[PBEsol] tetragonal Co₂Fe₃Pt₃ (P4̄m2): magnetic moment per atom = 1.59 μB per atom
[r²SCAN] cubic CMn₃Sn (Pm3̄m): magnetic moment per atom = 1.65 μB per atom; vs experimental value: saturation moment per atom 0.234 μB (cubic antiperovskite, powder, 5 K, SQUID magnetization)